1. hcp Cd in P63/mmc: PET-OMat-S (machine-learned potential) minimum optical phonon frequency ω_min at the Γ point (imaginary modes negative) 35.80 cm-1
2. YMgGe in #194: GGA-PBE average DOS within approximately ±0.2 eV of the Fermi level 0.482 states/eV per atom
3. Al3NAs2 in #119: GGA-PBEsol bulk elastic modulus 95 GPa
4. cubic lutetium dihydride: r2SCAN meta-GGA resistivity ρ at 300 K 14 micro-ohm cm [measured: resistivity 9.3 μΩ cm (cubic fluorite, 295 K, four-probe resistivity)]
5. scheelite-type barium molybdate(VI) in #88, at 6 GPa: GGA-PBEsol bulk elastic modulus 89 GPa [measured: BaMoO4 (scheelite, I41/a): bulk modulus 56 GPa (high-pressure synchrotron powder X-ray diffraction)]
6. InAlP2 in #156, -4.5% biaxial strain in the (0001) plane, other dimensions held: GW (G0W0 from PBE) calculated band gap Eg 1.8 eV [measured: Al0.5In0.5P (alloy, F-43m): smallest direct gap 2.69 eV (film, 5 K)]
7. Li2CuGe in #216, on the lattice of Li2AuGe: DFT-LDA average DOS within approximately ±0.2 eV of the Fermi level 0.281 states/eV per atom, Fermi velocity averaged over the Fermi surface 8.840 10⁵ m/s
8. IrPtAl2 in #123: GGA-PBEsol minimum optical phonon frequency ω_min at the Γ point (imaginary modes negative) 61.14 cm-1
9. RuIr in R-3m: DFT-LDA average DOS within approximately ±0.2 eV of the Fermi level 0.870 states/eV per atom, Fermi velocity averaged over the Fermi surface 7.214 10⁵ m/s
10. GaBP2 in P-4m2: GGA-PBEsol (remark: doubtful: the cell and its end members may not have kept one structure) energy relative to the composition-weighted average of BP and GaP in their F-43m forms 218.0 meV per atom
11. CaMg3O4 in #221: GW (G0W0 from PBEsol) calculated band gap Eg 5.8 eV
12. Al3GaP4 in #215: GGA-PBEsol mean κ_lat (T = 300 K) 39.36 W/(m K), lattice thermal conductivity (κxx + κyy + κzz)/3 at 300 K with one isotope per element 40.26 W/(m K)